Benchmark for In2Te5 (C2/c)

Volume. In the lab it is 35.19 Å³/atom (diffraction). Calculations give 32.07 Å³/atom with HSE06+D3.